First-principles data

1. NaCl-type lithium hydride: r²SCAN+D4 orientation-averaged shear modulus G 45.4 GPa, polycrystalline elastic modulus E 96.2 GPa, isotropic Poisson ratio ν 0.0591, second-order elastic constant C11 85.1 GPa, second-order elastic constant C12 12.0 GPa, second-order elastic constant C13 12.0 GPa; vs lab value: shear modulus = 36.5 GPa (polycrystal, 298 K, 7Li isotope, Voigt average of single-crystal constants, ultrasound), Young's modulus = 76 GPa (polycrystal, 298 K, 7Li isotope, ultrasound), Poisson's ratio = 0.089 (powder, ultrasonic pulse-echo), C11 = 67.5 GPa (NaCl type, single crystal, 298 K, 7Li isotope, ultrasonic), C12 = 14.8 GPa (NaCl type, single crystal, 298 K, 7Li isotope, ultrasonic)
2. cadmium silicon diphosphide chalcopyrite: vdW-DF-cx orientation-averaged shear modulus G 38.8 GPa, polycrystalline elastic modulus E 100 GPa, isotropic Poisson ratio ν 0.294, second-order elastic constant C11 121 GPa, second-order elastic constant C12 60.3 GPa, second-order elastic constant C13 66.3 GPa
3. strontianite (strontium carbonate) (Pnma): optB86b-vdW orientation-averaged shear modulus G 31.9 GPa, polycrystalline elastic modulus E 82.2 GPa, isotropic Poisson ratio ν 0.287, second-order elastic constant C11 74.8 GPa, second-order elastic constant C12 34.0 GPa, second-order elastic constant C13 45.3 GPa; vs lab value: shear modulus = 31 GPa (Brillouin scattering)
4. gillespite (BaFeO₁₀Si₄): r²SCAN+D4 orientation-averaged shear modulus G 28.5 GPa, polycrystalline elastic modulus E 77.6 GPa, isotropic Poisson ratio ν 0.359, second-order elastic constant C11 164 GPa, second-order elastic constant C12 103 GPa, second-order elastic constant C13 63.1 GPa
5. cubic gadolinium hexaboride (Pm-3m): r²SCAN+rVV10 orientation-averaged shear modulus G 104 GPa, polycrystalline elastic modulus E 261 GPa, isotropic Poisson ratio ν 0.260, second-order elastic constant C11 494 GPa, second-order elastic constant C12 24.6 GPa, second-order elastic constant C13 24.6 GPa; vs lab value: Young's modulus = 209 GPa (polycrystal, 96.7% dense), C11 = 467 GPa (single crystal, 200 K, ultrasonic), C12 = 51 GPa (single crystal, 200 K, ultrasonic)
6. sylvanite AgAuTe₄: r²SCAN+D3 orientation-averaged shear modulus G 20.9 GPa, polycrystalline elastic modulus E 52.3 GPa, isotropic Poisson ratio ν 0.253, second-order elastic constant C11 64.0 GPa, second-order elastic constant C12 26.7 GPa, second-order elastic constant C13 23.5 GPa
7. zinc-blende HgSe (F-43m): optB86b-vdW orientation-averaged shear modulus G 11.8 GPa, polycrystalline elastic modulus E 32.6 GPa, isotropic Poisson ratio ν 0.385, second-order elastic constant C11 55.0 GPa, second-order elastic constant C12 43.3 GPa, second-order elastic constant C13 43.3 GPa; vs lab value: shear modulus = 14.8 GPa (isotropic average of measured elastic constants), Poisson's ratio = 0.361 (isotropic average of measured elastic constants), C11 = 62.2 GPa (zinc blende, 292 K, ultrasound), C12 = 46.4 GPa (ultrasonic)
8. α-zirconium (P6₃/mmc): MS2 orientation-averaged shear modulus G 43.1 GPa, polycrystalline elastic modulus E 113 GPa, isotropic Poisson ratio ν 0.306, second-order elastic constant C11 158 GPa, second-order elastic constant C12 60.8 GPa, second-order elastic constant C13 64.9 GPa; vs lab value: shear modulus = 34.5 GPa (hcp), Young's modulus = 90 GPa, Poisson's ratio = 0.35 (α (hcp), 298 K), C11 = 143.68 GPa (α (hcp), single crystal, 298 K, adiabatic), C12 = 72.5 GPa (single crystal, 300 K), C13 = 65.3 GPa (single crystal, 298 K)
9. AlB2-type tantalum diboride (P6/mmm): optB88-vdW orientation-averaged shear modulus G 185 GPa, polycrystalline elastic modulus E 459 GPa, isotropic Poisson ratio ν 0.244, second-order elastic constant C11 582 GPa, second-order elastic constant C12 142 GPa, second-order elastic constant C13 212 GPa; vs lab value: shear modulus = 228 GPa (powder), Young's modulus = 550 GPa
10. rutile SnO2 (P42/mnm): DFT-PBE orientation-averaged shear modulus G 84.5 GPa, polycrystalline elastic modulus E 218 GPa, isotropic Poisson ratio ν 0.289, second-order elastic constant C11 210 GPa, second-order elastic constant C12 140 GPa, second-order elastic constant C13 128 GPa; vs lab value: shear modulus = 98 GPa (polycrystal, 293 K), Young's modulus = 233 GPa, Poisson's ratio = 0.29 (single crystal, Voigt-Reuss-Hill average of ultrasonic elastic constants), C11 = 261.7 GPa (single crystal), C12 = 177.2 GPa (single crystal), C13 = 155.5 GPa (single crystal)
11. rock-salt NaBr (Fm-3m): optB88-vdW orientation-averaged shear modulus G 13.5 GPa, polycrystalline elastic modulus E 33.7 GPa, isotropic Poisson ratio ν 0.252, second-order elastic constant C11 49.1 GPa, second-order elastic constant C12 9.4 GPa, second-order elastic constant C13 9.4 GPa; vs lab value: shear modulus = 11.4 GPa, Young's modulus = 29 GPa, Poisson's ratio = 0.26 (cubic, 293 K, polycrystal average from single-crystal data), C11 = 38.7 GPa (rock-salt, single crystal, 293 K), C12 = 9.7 GPa (rock-salt, single crystal, 293 K)
12. CoBr2 (P-3m1): r²SCAN+rVV10 orientation-averaged shear modulus G 13.6 GPa, polycrystalline elastic modulus E 34.7 GPa, isotropic Poisson ratio ν 0.279, second-order elastic constant C11 73.6 GPa, second-order elastic constant C12 27.4 GPa, second-order elastic constant C13 9.7 GPa